Calculated properties

formula & space group & case & theory & remark & result & observed \\
\hline
HfTaNbC₃ & Imm2 & - & r2SCAN meta-GGA & - & lattice constant a 3.197 Å; lattice constant b 4.524 Å; lattice constant c 9.591 Å; density 11.69 g/cm³; mean distance to the nearest neighbour 2.248 Å; shortest distance between two atoms 2.233 Å & - \\
HfGeO4 & I41/a & neutral Ge vacancy, 24-atom cell, from the pure elements & GGA-PBEsol & - & defect formation energy 11.31 eV & - \\
tungsten disulfide (WS₂) & - & neutral W_S center in a sheet, supercell size: 36 atoms & GGA-PBE & doubtful & ionization potential 4.83 eV & - \\
rhombohedral BiAlO₃ & - & - & GGA-PBEsol & - & lattice constant a 5.362 Å; lattice constant c 13.25 Å; density 8.575 g/cm³; mean distance to the nearest neighbour 1.974 Å; mean distance from Bi to its 6 nearest neighbours 2.407 Å & a = 5.375, c = 13.391 Å (powder), density 8.201 g/cm³ (perovskite, from unit-cell volume) \\
zinc germanium nitride (ZnGeN₂) & R3m & (112̄0) face, 6.4 Å thick film & HSE06 hybrid DFT & - & computed smallest direct gap 1.713 eV & bulk ZnGeN2 (orthorhombic, Pna21): band gap 3.3 eV (direct) \\
InGaS₃ (101̄0) surface & R32 & 3.7 Å thick film & GGA-PBE & - & computed band gap 1.78 eV & bulk InGaS3 (P61): band gap 2.73 eV (imaging spectroscopic ellipsometry) \\
Ti₂HfCN₂ (010) surface & Imm2 & 8.7 Å thick film & GGA-PBEsol & - & mean distance to the nearest neighbour 2.077 Å; distance between the film's outermost nuclei 6.611 Å; shortest distance between two atoms 1.987 Å & - \\
CsYCdN₂ & P222 & - & optB88-vdW & - & volume 25.7 Å³ per atom & - \\